* monoclinic Ca1 Mn1 Te2 (space group C2/m), -2.25% [010] uniaxial strain: r2SCAN largest spin moment on one atom 4.405 μB
* Au2MnF6 (space group P42/mnm): r2SCAN largest spin moment on one atom 3.970 μB
* tetragonal Cl4 Na2 Ni1 (space group I41/amd), in the ferromagnetic phase: r2SCAN largest spin moment on one atom 1.563 μB
* NiO (space group R-3m): LDA+U largest spin moment on one atom 1.570 μB; vs measured: ordered moment = 2 μB (rhombohedral, for Ni, neutron diffraction)
* tetragonal Fe2 Ir1 O10 Sr5 (space group I4/mmm): PBE+U largest spin moment on one atom 4.090 μB
* tetragonal N2 Se2 V1 W1 (space group P4/mmm): LDA largest spin moment on one atom 0.117 μB
* trigonal Ni6 Pt15 Ti7 (space group P-3m1): PBE largest spin moment on one atom 0.000 μB
* monoclinic H2 Ni1 O2 (space group C2/m): PBE0 largest spin moment on one atom 1.740 μB; vs measured: H2 Ni1 O2 (beta, brucite type, P-3m1): ordered moment = 2 μB (powder, for Ni, neutron diffraction)
* NaKNiF4 (space group I4mm), +2.4% biaxial strain in the (001) plane, other dimensions held: PBEsol largest spin moment on one atom 1.695 μB, energy relative to the unstrained cell 5.279 meV/atom, mean in-plane stress, positive in tension 2.941 GPa
* monoclinic Mn1 O2 Zn1 (space group Pm), cell parameters taken from CoZnO2: SCAN largest spin moment on one atom 4.270 μB
* monoclinic Cu2 Mn1 Nb2 O8 (space group C2/c): r2SCAN largest spin moment on one atom 4.490 μB
* rhombohedral Cs2 F6 Fe1 Ni1 (space group R3m): r2SCAN largest spin moment on one atom 3.680 μB
* CdCl2-type CoCl2, -0.8% [11-20] uniaxial strain: rVV10 largest spin moment on one atom 2.503 μB, energy relative to the unstrained cell 0.232 meV/atom, uniaxial stress, positive in tension -0.444 GPa; vs measured: unstrained CoCl2 (rhombohedral, R-3m): ordered moment = 3.1 μB (for Co, neutron diffraction)
* trigonal Cr1 Mo1 N3 Zr1 (space group P3m1), cell parameters taken from HfZrCrN3: HSE06 largest spin moment on one atom 2.522 μB
* triclinic F10 Li2 Mn1 V1 (space group P-1): r2SCAN largest spin moment on one atom 2.870 μB
* orthorhombic Fe4 O5 (space group Cmcm): PBEsol (remark: not the ground state) largest spin moment on one atom 3.844 μB